GGA-PBEsol gives cubic MgLaAgIn (F-43m) a second-order elastic constant C44 of 25.82 GPa, a Poisson's ratio (Hill) of 0.346, a longitudinal sound velocity vl (polycrystalline) of 3.627 km s⁻¹, a transverse wave speed cT in a polycrystalline solid of 1.760 km s⁻¹ and a Debye temperature from elastic constants of 204.0 K.
vdW-DF-C09 predicts that a niobium dopant on a hafnium site (site 1 of 2) in monoclinic Hf2InTe4 (P2/m) (1/8 substitution) has an electronic density of states near the Fermi level (within about 0.4 eV) of 0.391 states/eV per atom.
As measured, MnCo2Ge (Fm-3m) has an ordered moment of 3.25 μB (for Mn, XMCD). HSEsol gives tetragonal MnCo2Ge (P4/mmm) an electronic density of states near the Fermi level (within about 0.4 eV) of 0.484 states/eV per atom, a spin polarization ratio near the Fermi energy of -34.82 % and a maximum spin magnetic moment on a single atom of 3.631 μ_B.
r²SCAN+D3(BJ)-ATM+SOC gives monoclinic La3NPBi (P2_1/m) a computed electronic band gap of 0.00 eV.
r²SCAN gives Cl substituting for Se (site 2 of 3) in La3MnGaSe7 (P63) (1 in 28) (remark: not the ground state) a unit-cell parameter a of 10.70 Å, a c-axis lattice parameter of 6.280 Å, an average distance from the dopant atom to the nearest neighboring atom of 2.500 Å and a per-atom volume change ΔV/V0 of -0.969 %.
r²SCAN+rVV10 gives P substituting for S (site 2 of 4) in Mg2Cd3S4Se (Imm2) (1 in 20) a total spin moment ms of the cell of 1 μ_B and a maximum spin magnetic moment on a single atom of 0.395 μ_B.
GGA-PBEsol gives BaSb2B2O7 (R32) a bulk modulus of 82 GPa.
BLYP predicts that a (110)-oriented monoclinic NiVO4 surface (C2/c) (9.0 Å thick layer) has a net magnetic moment μ of 0.33 μ_B/atom.